According to r2SCAN+rVV10, Pb2CdBr6 in P-31m (-1.5% uniaxial strain along [11-20]) has a lattice constant c of 6.368 Å, a density of 5.584 g/cm³, a mean distance to the nearest neighbour of 2.854 Å, a shortest distance from Br to its first shell of neighbours of 2.801 Å, a longest distance from Br to its first shell of neighbours of 3.040 Å and a mean transverse strain of 0.514 %.
At the r2SCAN meta-GGA level, Ca3Cu2O4Cl2 in I4/mmm (-2% biaxial strain in the (100) plane) shows a lattice constant c of 21.00 Å, a density of 4.111 g/cm³, a mean distance to the nearest neighbour of 2.212 Å, a shortest distance from O to its first shell of neighbours of 1.887 Å, a longest distance from O to its first shell of neighbours of 1.952 Å and a strain normal to the (100) plane of 1.344 %. In the lab, unstrained Ca3Cu2O4Cl2 (I4/mmm) shows a = 3.861, c = 21.349 Å (powder X-ray diffraction).
At the r2SCAN meta-GGA level, Y3IrAl3SnGe in P-6 (+1.5% uniaxial strain along [11-20]) shows a lattice constant c of 4.246 Å, a density of 6.450 g/cm³, a mean distance to the nearest neighbour of 2.771 Å, a shortest distance from Ge to its first shell of neighbours of 2.814 Å, a longest distance from Ge to its first shell of neighbours of 2.997 Å and a mean transverse strain of -0.336 %.
At the r2SCAN meta-GGA level, scheelite calcium wolframate (biaxial ε∥ = +2%, (100) plane) shows a lattice constant c of 11.59 Å, a density of 5.952 g/cm³, a mean distance to the nearest neighbour of 1.911 Å, a shortest distance from O to its first shell of neighbours of 1.795 Å, a longest distance from O to its first shell of neighbours of 1.805 Å and a strain normal to the (100) plane of -1.674 %. When unstrained CaWO4 (scheelite, I41/a) is measured, a = 5.25, c = 11.4 Å and the density is 6 g/cm³ (approximate).
At the GGA-PBEsol level, LiVPt2 in P4/mmm (remark: doubtful) shows a lattice constant c of 7.011 Å.
According to GGA-PBEsol, USbBi in P4/nmm (+2.4% biaxial strain in the (100) plane) has a lattice constant c of 8.852 Å, a density of 11.34 g/cm³, a mean distance to the nearest neighbour of 3.101 Å, a shortest distance from Bi to its first shell of neighbours of 3.070 Å, a longest distance from Bi to its first shell of neighbours of 3.867 Å and a strain normal to the (100) plane of -2.594 %.
At the r2SCAN+rVV10 level, BiFeO3 in P4mm (+3% uniaxial strain along [100]) shows a lattice constant c of 4.630 Å, a density of 7.969 g/cm³, a mean distance to the nearest neighbour of 1.984 Å, a shortest distance from Fe to its first shell of neighbours of 1.830 Å, a longest distance from Fe to its first shell of neighbours of 2.007 Å and a mean transverse strain of -1.112 %. Experiment gives unstrained BiFeO3 (rhombohedral R3c) a density of 8.33 g/cm³ (powder, X-ray density, XRD Rietveld).
At the r2SCAN meta-GGA level, corundum-type divanadium trioxide (under uniaxial strain of +1% in the [11-20] direction) shows a lattice constant c of 14.00 Å, a density of 4.947 g/cm³, a mean distance to the nearest neighbour of 1.964 Å, a shortest distance from O to its first shell of neighbours of 1.960 Å, a longest distance from O to its first shell of neighbours of 2.076 Å and a mean transverse strain of -0.473 %. In the lab, unstrained V2O3 (corundum, R-3c) shows a density of 4.87 g/cm³ (given as specific gravity). In the lab, unstrained V2O3 (karelianite, R-3c) shows a = 4.99, c = 13.98 Å.
According to r2SCAN meta-GGA, tetragonal TiNb4C4 in I4/m, #87 (under uniaxial strain of -1% in the [110] direction) has a lattice constant c of 4.493 Å, a density of 7.072 g/cm³, a mean distance to the nearest neighbour of 2.090 Å, a shortest distance from C to its first shell of neighbours of 2.075 Å, a longest distance from C to its first shell of neighbours of 2.317 Å and a mean transverse strain of 0.198 %.
At the r2SCAN+D3(BJ) level, rhombohedral PtN2O2 in R-3m, #166 (under uniaxial strain of +2.4% in the [1-100] direction) (remark: doubtful: two programs disagree under rev-vdW-DF2) shows a lattice constant c of 23.32 Å.
According to r2SCAN meta-GGA, rhombohedral Sc2AsSb in R-3m, #166 (biaxial ε∥ = +1.5%, (10-10) plane) has a lattice constant c of 20.20 Å, a density of 5.091 g/cm³, a mean distance to the nearest neighbour of 2.803 Å, a shortest distance from Sb to its first shell of neighbours of 2.933 Å, a longest distance from Sb to its first shell of neighbours of 2.950 Å and a strain normal to the (10-10) plane of -1.122 %.
At the HSE06 hybrid DFT level, reidite (zirconium(IV) silicate) in I41/a, #88 (biaxial ε∥ = +0.75%, (110) plane) shows a lattice constant c of 10.57 Å, a density of 5.138 g/cm³, a mean distance to the nearest neighbour of 1.731 Å, a shortest distance from O to its first shell of neighbours of 1.649 Å, a longest distance from O to its first shell of neighbours of 1.653 Å and a strain normal to the (110) plane of -0.531 %. Experiment gives unstrained ZrSiO4 (I41/a) a = 4.734, c = 10.51 Å (diffraction). Experiment gives unstrained ZrSiO4 (scheelite type, I41/a) a density of 5.19 g/cm³.
At the r2SCAN meta-GGA level, tetragonal Pt2Pd3Cu in P4/mmm, #123 (under uniaxial strain of +1.6% in the [100] direction) shows a lattice constant c of 11.18 Å, a density of 14.76 g/cm³, a mean distance to the nearest neighbour of 2.681 Å, a shortest distance from Cu to its first shell of neighbours of 2.601 Å, a longest distance from Cu to its first shell of neighbours of 2.810 Å and a mean transverse strain of -0.610 %.
According to HSE06 hybrid DFT, tetragonal MgTe (magnesium telluride) in P42/mnm, #136 (under uniaxial strain of +1% in the [100] direction) has a lattice constant c of 4.620 Å, a density of 3.585 g/cm³, a mean distance to the nearest neighbour of 2.780 Å, a shortest distance from Mg to its first shell of neighbours of 2.780 Å, a longest distance from Mg to its first shell of neighbours of 2.817 Å and a mean transverse strain of -0.478 %. Measurements on unstrained MgTe (hexagonal, P63mc) find a density of 3.86 g/cm³.
According to r2SCAN meta-GGA, Ni5GaP in P4/mmm (-1% biaxial strain in the (100) plane) has a lattice constant c of 6.098 Å, a density of 8.398 g/cm³, a mean distance to the nearest neighbour of 2.287 Å, a shortest distance from Ni to its first shell of neighbours of 2.195 Å, a longest distance from Ni to its first shell of neighbours of 2.528 Å and a strain normal to the (100) plane of 0.963 %.
At the GGA-PBEsol level, rhombohedral NaVS2 in R3m, #160 (under uniaxial strain of +2% in the [11-20] direction) (remark: not the ground state) shows a lattice constant c of 19.86 Å, a density of 3.246 g/cm³, a mean distance to the nearest neighbour of 2.515 Å, a shortest distance from S to its first shell of neighbours of 2.414 Å, a longest distance from S to its first shell of neighbours of 2.433 Å and a mean transverse strain of -0.920 %. As measured, unstrained NaVS2 (R3m) has a = 3.346, c = 21.02 Å (diffraction).
At the r2SCAN meta-GGA level, orthorhombic Au9CuAg2 in Cmmm, #65 shows a lattice constant c of 8.245 Å, a density of 16.68 g/cm³, a mean distance to the nearest neighbour of 2.835 Å and a shortest distance from Cu to its first shell of neighbours of 2.803 Å.
At the r2SCAN meta-GGA level, tetragonal MoPd7 in I4/mmm, #139 (biaxial ε∥ = -0.75%, (100) plane) shows a lattice constant c of 15.40 Å, a density of 11.79 g/cm³, a mean distance to the nearest neighbour of 2.708 Å, a shortest distance from Pd to its first shell of neighbours of 2.687 Å, a longest distance from Pd to its first shell of neighbours of 2.821 Å and a strain normal to the (100) plane of 0.898 %.
At the GGA-PBEsol level, tetragonal La2MnZnAs2S2 in P-4m2, #115 (biaxial ε∥ = +1%, (100) plane) shows a lattice constant c of 9.029 Å, a density of 5.718 g/cm³, a mean distance to the nearest neighbour of 2.655 Å, a shortest distance from La to its first shell of neighbours of 2.742 Å, a longest distance from La to its first shell of neighbours of 2.746 Å and a strain normal to the (100) plane of -0.969 %.
At the GGA-PBEsol level, tetragonal USb2 (uranium diantimonide) in P4/nmm, #129 (under uniaxial strain of +1% in the [100] direction) shows a lattice constant c of 8.499 Å, a density of 10.39 g/cm³, a mean distance to the nearest neighbour of 3.052 Å, a shortest distance from Sb to its first shell of neighbours of 3.009 Å, a longest distance from Sb to its first shell of neighbours of 3.212 Å and a mean transverse strain of -0.411 %. When unstrained USb2 (P4/nmm) is measured, a = 4.283, c = 8.758 Å. When unstrained USb2 (tetragonal, P4/nmm) is measured, the density is 10.04 g/cm³.
According to r2SCAN meta-GGA, tetragonal VMoNi8 in P4/m, #83 (under uniaxial strain of +0.8% in the [100] direction) has a lattice constant c of 3.474 Å, a density of 9.240 g/cm³, a mean distance to the nearest neighbour of 2.472 Å, a shortest distance from Ni to its first shell of neighbours of 2.462 Å, a longest distance from Ni to its first shell of neighbours of 2.561 Å and a mean transverse strain of -0.295 %.
According to r2SCAN meta-GGA, tetragonal Zr4PtCu in I422, #97 (biaxial ε∥ = -2%, (100) plane) has a lattice constant c of 5.179 Å, a density of 8.908 g/cm³, a mean distance to the nearest neighbour of 2.733 Å, a shortest distance from Cu to its first shell of neighbours of 2.589 Å, a longest distance from Cu to its first shell of neighbours of 2.869 Å and a strain normal to the (100) plane of 2.622 %.
According to GGA-PBEsol, tetragonal RbLiSe in P4/nmm, #129 (under uniaxial strain of +1.2% in the [100] direction) has a lattice constant c of 7.402 Å, a density of 3.656 g/cm³, a mean distance to the nearest neighbour of 2.890 Å, a shortest distance from Rb to its first shell of neighbours of 3.387 Å, a longest distance from Rb to its first shell of neighbours of 4.033 Å and a mean transverse strain of -0.293 %.
At the r2SCAN meta-GGA level, rhombohedral Ni2S3 (dinickel trisulfide) in R-3, #148 (remark: doubtful) shows a lattice constant c of 15.60 Å.
At the GGA-PBEsol level, hexagonal MnCoGe in P63/mmc, #194 (under uniaxial strain of -2.25% in the [11-20] direction) shows a lattice constant c of 5.035 Å, a density of 8.886 g/cm³, a mean distance to the nearest neighbour of 2.372 Å, a shortest distance from Co to its first shell of neighbours of 2.299 Å, a longest distance from Co to its first shell of neighbours of 2.665 Å and a mean transverse strain of 0.724 %. In experiments on MnCoGe (hexagonal Ni2In-type, P63/mmc), a = 4.087, c = 5.316 Å (X-ray diffraction).
At the r2SCAN meta-GGA level, alpha-Sr2VO4 in I4/mmm, #139 (biaxial ε∥ = -0.5%, (100) plane) shows a lattice constant c of 12.67 Å, a density of 5.277 g/cm³, a mean distance to the nearest neighbour of 2.092 Å, a shortest distance from Sr to its first shell of neighbours of 2.479 Å, a longest distance from Sr to its first shell of neighbours of 2.688 Å and a strain normal to the (100) plane of 0.352 %. In experiments on unstrained Sr2VO4 (K2NiF4 type, I4/mmm), a = 3.837, c = 12.576 Å (powder, X-ray and neutron diffraction).
At the GGA-PBEsol level, tetragonal Pt3AgIn2 in P4/mmm, #123 (remark: doubtful) shows a lattice constant c of 11.24 Å.
According to r2SCAN meta-GGA, GaIn4As2Sb3 in I-4m2 (+1% uniaxial strain along [100]) has a lattice constant c of 31.16 Å, a density of 5.536 g/cm³, a mean distance to the nearest neighbour of 2.708 Å, a shortest distance from Ga to its first shell of neighbours of 2.560 Å, a longest distance from Ga to its first shell of neighbours of 2.572 Å and a mean transverse strain of -0.288 %.
According to HSE06+D3, rhombohedral SnSe2 (stannic selenide) in R-3m, #166 (under uniaxial strain of +2% in the [11-20] direction) has a lattice constant c of 19.34 Å, a density of 5.580 g/cm³, a mean distance to the nearest neighbour of 2.684 Å, a shortest distance from Se to its first shell of neighbours of 2.684 Å, a longest distance from Se to its first shell of neighbours of 2.717 Å and a mean transverse strain of -0.531 %. Experimentally, unstrained SnSe2 (trigonal, P-3m1) has a density of 6.01 g/cm³.
At the r2SCAN meta-GGA level, tetragonal Ta2Si (ditantalum silicide) in I4/mcm, #140 (under uniaxial strain of +1.6% in the [100] direction) shows a lattice constant c of 5.026 Å, a density of 13.40 g/cm³, a mean distance to the nearest neighbour of 2.595 Å, a shortest distance from Ta to its first shell of neighbours of 2.636 Å, a longest distance from Ta to its first shell of neighbours of 3.316 Å and a mean transverse strain of -0.495 %. When unstrained Ta2Si (CuAl2 type, I4/mcm) is measured, a = 6.157, c = 5.04 Å. When unstrained Ta2Si (tetragonal, I4/mcm) is measured, the density is 13.54 g/cm³ (X-ray density).
At the HSE06 hybrid DFT level, MgAl2O4 in R3m (-2.4% uniaxial strain along [11-20]) shows a lattice constant c of 56.18 Å, a density of 3.632 g/cm³, a mean distance to the nearest neighbour of 1.886 Å, a shortest distance from Al to its first shell of neighbours of 1.797 Å, a longest distance from Al to its first shell of neighbours of 2.062 Å and a mean transverse strain of 0.620 %. Experiment gives unstrained MgAl2O4 (spinel) a density of 3.56 g/cm³ (fused grain, 70.6% Al2O3, 28.8% MgO).
According to r2SCAN meta-GGA, Hf5Al2N3 in R-3m (-1% uniaxial strain along [11-20]) has a lattice constant c of 51.00 Å, a density of 11.15 g/cm³, a mean distance to the nearest neighbour of 2.373 Å, a shortest distance from Hf to its first shell of neighbours of 2.226 Å, a longest distance from Hf to its first shell of neighbours of 2.287 Å and a mean transverse strain of 0.224 %.